Simulation summary

InAlB2Sb4 [Cm, monoclinic]
functional: PBE
computed band gap: 0.00 eV

CaCu5-type YCu5, -1.5% biaxial strain in the (0001) plane
functional: r2SCAN
unit-cell parameter a: 4.933 angstrom
unit-cell edge length c: 4.082 angstrom
mass density: 7.849 g/cm³
average nearest-neighbor distance: 2.538 angstrom
distance from yttrium to the closest atom in its first coordination shell: 2.848 angstrom
longest Y–X distance (X = first-shell neighbor): 3.202 angstrom
expt.: unstrained YCu5 (P6/mmm): a = 5.005, c = 4.097 Å (diffraction)

MgHgCu3S5 [R3m, rhombohedral]
functional: PBEsol
computed band gap: 0.00 eV

TiTa2Al9 [Fmmm]
functional: EAM (force field)
volume: 17.3 Å^3/atom

cubic perovskite CsCdF3 [Pm-3m]
functional: PBEsol
static k value: 9.7

SiGe5N8 [Cc, monoclinic], -1.6% biaxial strain in the (001) plane
functional: PET-OMat-S (machine-learned potential)
volume: 12.1 Å^3/atom

SrNiInF7 [C2/c]
functional: r2SCAN
net magnetic moment μ: 0.20 μB/atom

CdGaAlSe4 [I-4, tetragonal], on the lattice of ZnGaAlSe4
functional: HSE06
computed band gap: 2.94 eV

K6Cl5I [Cmmm, orthorhombic]
functional: PET-OMAD-S (machine-learned potential)
bulk modulus: 17 GPa

1T-tin diselenide [P-3m1, trigonal], at 2 GPa
functional: PBE+D3(BJ)
unit-cell parameter a: 3.813 angstrom
unit-cell edge length c: 5.777 angstrom
mass density: 6.314 g/cm³
average nearest-neighbor distance: 2.717 angstrom
distance from selenium to the closest atom in its first coordination shell: 2.717 angstrom
longest Se–X distance (X = first-shell neighbor): 2.717 angstrom
expt.: SnSe2 (CdI2 type (C6), P-3m1) at ambient pressure: a = 3.811 Å; SnSe2 (trigonal, P-3m1) at ambient pressure: density 6.01 g/cm³

YSc2InN4 [Pmmm, orthorhombic], +2% biaxial strain in the (100) plane
functional: PBEsol
hole effective mass (harmonic mean over directions): 0.548 m₀
E_strained − E_unstrained: 11.90 meV atom⁻¹
avg. in-plane stress (+ = tension): 7.696 GPa

SnGeBi2Te5 [R3m, rhombohedral], -1.2% biaxial strain in the (0001) plane
functional: rev-vdW-DF2
ε_zz (z normal to the (0001) plane): 1.096 %

RuWMo2 [Fm-3m, cubic]
functional: SevenNet-0 (machine-learned potential)
volume: 15.5 Å^3/atom

Cd4PTe2Br [Pmm2]
functional: PBE
longest Te–X distance (X = first-shell neighbor): 2.972 angstrom

ilmenite cadmium metastannate, +3% biaxial strain in the (10-10) plane
functional: HSE06@PBE
computed band gap: 2.48 eV
expt.: unstrained CdSnO3 (ilmenite, R-3): band gap 3.07 eV

Au9InSn2 [P2]
functional: PBEsol
computed band gap: 0.00 eV

PbHgSe2 [R-3m, rhombohedral]
functional: r2SCAN
volume: 26.5 Å^3/atom

praseodymium nitride [Fm-3m, cubic], +1% biaxial strain in the (001) plane, other dimensions held
functional: PBEsol
average nearest-neighbor distance: 2.488 angstrom
distance from praseodymium to the closest atom in its first coordination shell: 2.488 angstrom
longest Pr–X distance (X = first-shell neighbor): 2.512 angstrom

SnSiO4 [Cmmm]
functional: MACE-MPA-0 (machine-learned potential)
volume: 10.2 Å^3/atom

MoV3O8 [Cm], at 6 GPa
functional: PBEsol
computed band gap: 0.00 eV

Nb2SSe3 [P-6m2]
functional: GFN1-xTB (tight binding)
remark: without LO-TO splitting
highest Γ-point phonon frequency: 318 cm⁻¹

6H-silicon carbide [P63mc, hexagonal], +0.5% uniaxial strain along [11-20]
functional: GFN1-xTB (tight binding)
remark: doubtful
electron band mass: 0.61 m₀
expt.: unstrained SiC (6H, P63mc): electron mass 0.69 m_e

MoCrS6 [Pm, monoclinic]
functional: PBE+D3(BJ)
formation energy: -0.23 eV/atom

CuAl [R-3m, rhombohedral]
functional: SevenNet-0 (machine-learned potential)
bulk modulus: 109 GPa

MgZn4SnO6 [P3m1]
functional: MACE-MPA-0 (machine-learned potential)
elastic tensor component C11: 151.9 GPa
elastic tensor component C12: 83.48 GPa
elastic tensor component C13: 62.48 GPa
elastic tensor component C33: 157.0 GPa
elastic tensor component C44: -152.9 GPa

LiSrP [P-62m, hexagonal]
functional: PBEsol
volume: 21.7 Å^3/atom

Hf2Zr5N7 [C2/m, monoclinic], C2/m order with 33% unlike pairs
functional: r2SCAN
computed band gap: 0.00 eV

Mn3AlC [Pm-3m, cubic], spins ferromagnetic
functional: PBEsol
unit-cell parameter a: 3.759 angstrom
mass density: 6.370 g/cm³
average nearest-neighbor distance: 2.035 angstrom
expt.: Mn3AlC (Pm-3m): a = 3.869 Å (powder, X-ray diffraction)

Sr2RuSnO6 [I4/m, tetragonal], +1.5% uniaxial strain along [110]
functional: PBE
remark: not the ground state
volume: 13.3 Å^3/atom

PbAuOF [P4/nmm]
functional: PBE
remark: doubtful
electronic DOS in a window of about ±0.2 eV centered on the Fermi energy: 0.159 states/eV per atom

Sc3Y2Al3N8 [Cm, monoclinic], on the lattice of Sc3In2Al3N8
functional: PBE
electron band mass: 0.48 m₀

WMoO6 [P4mm, tetragonal], at 3 GPa
functional: PET-MAD-S 1.6 (machine-learned potential)
volume: 13.7 Å^3/atom